DFT results

Compound  Symmetry  System  Functional  Remark  Result  measured
ordered In₀.₅Ga₀.₅S  Pmn2₁  -  DFT (LDA)  doubtful: it includes the strain energy of another functional's geometry  formation energy from the elements -0.66 eV/atom  -
BaAl₂O₄ (barium aluminum oxide)  Ama2  under biaxial strain of +1% in the (001) plane  DFT-PBEsol  -  static dielectric constant 11.8  -
rock salt strontium monoxide  Fm-3m  +0.5% axial strain in the [110] direction  DFT (r2SCAN)  -  V/N 17.3 Å3/atom  unstrained SrO (Fm-3m): volume = 17.01 Å³/atom (diffraction)
Sc4Zr2Cr2ON  I4/mmm  -  hybrid DFT (HSE06)  -  DOS within ~0.2 eV of EF 0.435 states/eV per atom; degree of spin polarisation around EF -1.36 %; maximum atom-resolved spin moment 4.220 Bohr magnetons  -
Rb₂AgRhF₆  Fm-3m  using the Cs₂AgRhF₆ cell parameters  hybrid DFT (HSE06)  -  theoretical minimum direct energy gap 3.796 eV  -
V4CN  C2/m  -  PET-OMat-S (machine-learned potential)  -  compression modulus 225 GPa  -
NbWVC₃  Cm  -  PET-OMAD-S (machine-learned potential)  -  G_VRH 166.4 GPa; Young's modulus E in the Hill approximation 420.3 GPa; isotropic Poisson ratio (VRH) 0.263; vL (polycrystal) 7.250 km/s; polycrystalline shear wave velocity 4.112 km/s; θD from elastic constants 627.0 K  -
PdIr2Si2  P-3m1  -  hybrid DFT (HSE06)  -  elastic constant C33 213.0 GPa; elastic constant C44 36.15 GPa; isotropic Poisson ratio (VRH) 0.411; vL (polycrystal) 4.609 km/s; polycrystalline shear wave velocity 1.793 km/s; θD from elastic constants 249.5 K  -
VCrC  P3m1  -  MACE-MPA-0 (machine-learned potential)  -  formation energy from the elements -0.29 eV/atom  -
Ti₂MoAl₂  C2/m  -  AM05  -  DOS within ~0.2 eV of EF 0.693 states/eV per atom  -
CaGa3Al4  P4/mmm  -  DFT (r2SCAN)  -  phonon-limited in-plane resistivity ρab at room temperature 14.28 micro-ohm cm; ρc (phonon-limited, 300 K) 67.17 micro-ohm cm; electron-phonon coupling constant λ 0.352; mean free path of electrons at room temperature 11.24 nm  -
KClF2  P63/mmc  -  DFT (LDA)  without LO-TO splitting  maximum zone-center phonon frequency (no LO-TO splitting) 636 cm^-1  -